## CsRb3Cl4 in Im-3m
DFT-r2SCAN results
remark: doubtful: it includes the strain energy of another functional's geometry
enthalpy of mixing ΔH_mix from the Pm-3m end members RbCl and CsCl: 9.978 meV atom⁻¹

## Fe2P (diiron phosphide) in P-62m, #189
revPBE results
electronic DOS in a window of about ±0.4 eV centered on the Fermi energy: 0.908 states/eV per atom
spin polarization near the Fermi level: -53.77 %
maximum spin magnetic moment on a single atom: 2.193 μ_B
experiment: ordered moment 1.7 μB (single crystal, for Fe, 77 K, polarized neutron diffraction at liquid-nitrogen temperature)

## Mg2Zn in C2/m, (001) surface, 21.3 Å film
DFT-PBEsol results
remark: doubtful: the k-mesh, or the interpolation on it, may be too coarse
electronic DOS in a window of about ±0.2 eV centered on the Fermi energy: 0.386 states/eV per atom

## Al5NP4 in Imm2, #44
PBE+D3(BJ) results
remark: doubtful: it includes the strain energy of another functional's geometry
enthalpy of formation: -0.66 eV/atom

## 15R-carborundum
HSE06@PBE results
computed widest gap in the density of states around EF: 2.893 eV
computed highest occupied to lowest unoccupied eigenvalue gap: 2.893 eV
experiment: band gap 3.02 eV (15R)

## ordered NbAs0.25P0.75 in Cm, #8
LAK results
electronic DOS in a window of about ±0.4 eV centered on the Fermi energy: 0.224 states/eV per atom

## Ga3N2As in Imm2
DFT-PBEsol results
atomic volume: 14.4 Å^3/atom

## ZrHf2Se6 in C2/m, #12, isolated sheet, 2-layer slab
HSE06@PBE results
computed band gap: 1.13 eV